RbKMn2F8 (space group C2/m) | PBE+U | net moment: 0.33 μB/atom
Ba4ZnCdSn2 (space group R-3m) | DFT-PBE (remark: without LO-TO splitting) | top optical phonon: 92 cm-1
diamond (carbon), (111) biaxial strain, ε∥ = +1%, ε⊥ = 0 | r²SCAN+D3(BJ) | lowest optical phonon at the zone centre (negative if imaginary): 1297 cm⁻¹
PtMnAs (space group F-43m), FM ordering | MS2 | net moment: 1.36 μB/atom
Si2CGe (space group Cm) | DFT-PBE | energy of formation: 0.19 eV/atom
AgCoSi2 (space group Pmn21), at a pressure of 3 GPa | vdW-DF-C09 | density of states within about 0.2 eV of the Fermi level: 0.409 states/eV per atom
CuAl2 (space group P-3m1), +2.4% isotropic strain within the (0001) plane | DFT-PBEsol (remark: doubtful) | mean Fermi velocity: 9.754 10⁵ m/s
CuMg3S4 (space group P-6m2) | SevenNet-l3i5 (machine-learned potential) | bulk modulus: 61 GPa
VNb2WO8 (space group Pm), under uniaxial strain of -1.5% in the [100] direction | DFT-PBEsol | calculated band gap: 0.00 eV
HfCu (space group P-6m2) | DFT-PBE | density: 11.34 g/cm³ | mean distance to the nearest neighbour: 2.809 Å | lattice constant a: 3.063 Å | lattice constant c: 4.365 Å | mean distance from the Hf site to its 12 nearest neighbours: 2.936 Å
NbCs3O8 (space group I-42m) | DFT-r2SCAN | calculated smallest direct gap: 3.460 eV
SrCoSn2O6 (space group C2/c) | PBE+U | net moment: 0.30 μB/atom
beta-MnO2 (space group P42/mnm), +2.4% biaxial strain in the (001) plane, other dimensions held | PW91 | net moment: 0.00 μB/atom
ordered WS0.75Se1.25 (space group P3m1) | GFN1-xTB (tight binding) | calculated band gap: 1.36 eV
Cu2AgRh (space group Pmm2) | PET-OMat-S (machine-learned potential) | bulk modulus: 138 GPa
NiMn (space group Amm2) | DFT-PBEsol | net moment: 0.00 μB/atom
Ti3Sr2BaO9 (space group P-3m1) | DFT-PBEsol | bulk modulus: 184 GPa
Ga2InAs3 (space group Imm2), at a pressure of 1.5 GPa | DFT (LDA) | volume: 23.7 Å³/atom
ZrTa3C4 (space group Cmmm) | WC | density of states within about 0.2 eV of the Fermi level: 0.307 states/eV per atom
silicon(IV) oxide (space group Pna21), -3% isotropic strain within the (001) plane | PBE+D3(BJ) | hole mass (harmonic mean over directions): 3.284 m_e
Ti2CN (space group R-3m), +3% biaxial strain in the (0001) plane | RPBE | density of states within about 0.2 eV of the Fermi level: 0.330 states/eV per atom | mean Fermi velocity: 5.819 10⁵ m/s
HfGaP2F (space group P-6m2) | r²SCAN+rVV10 | volume: 18.7 Å³/atom
MgZnO2 (space group P3m1), P3m1 order with 17% unlike pairs | MACE-MPA-0+D3(BJ) (machine-learned potential) | volume: 12.0 Å³/atom
TiTaNbN3 (space group Imm2), +3.6% biaxial strain in the (010) plane | DFT-r2SCAN | density of states within about 0.2 eV of the Fermi level: 0.311 states/eV per atom | energy relative to the unstrained cell: 46.72 meV/atom | mean in-plane stress, positive in tension: 18.93 GPa
TiLiC2O6 (space group R32) | PET-OMat-S (machine-learned potential) | shear modulus (Hill average): 26.86 GPa | Young's modulus (Hill average): 70.94 GPa | elastic constant C11: 150.8 GPa | elastic constant C12: 42.70 GPa | elastic constant C13: 22.37 GPa | elastic constant C33: 123.5 GPa
VTaO5 (space group Cm) | DFT-PBEsol | lattice constant a: 12.39 Å | lattice constant b: 3.737 Å | lattice constant c: 3.898 Å | density: 5.737 g/cm³ | mean distance to the nearest neighbour: 1.793 Å | β of the conventional cell: 90.80 °
GeSc2Se2Te2 (space group C2), C2 order | PET-OMAD-S (machine-learned potential) | energy of formation: -0.99 eV/atom
ordered Mg1.5Cd0.5Sn0.5Si0.5O4 (space group R3m) | DFT-PBEsol | calculated smallest direct gap: 1.869 eV
TaCoO4 (space group I41md) | PBE+U | net moment: 0.00 μB/atom
skutterudite NiAs3 | DFT-PBE | lowest optical phonon at the zone centre (negative if imaginary): 92.17 cm⁻¹
CuRbO (space group I4/mmm), initial structure: I4/m | SCAN (remark: doubtful: it includes the strain energy of another functional's geometry) | energy of formation: -1.10 eV/atom
rock-salt VN (space group Fm-3m) | DFT-r2SCAN | volume: 8.7 Å³/atom; vs experiment: volume 8.77 Å³/atom (diffraction)